Task: estimate the r²SCANh result for titanium(IV) oxide-II.
Answer: calculated band-gap energy 3.94 eV
In experiments on TiO2 (Pbcn), the band gap is 3.18 eV (powder, nanostructure, valence-loss EELS and UV-VIS diffuse reflectance).

Task: estimate the HSE06 result for hexagonal perovskite Ba5Ta4O15.
Answer: calculated direct gap E_g^dir 4.58 eV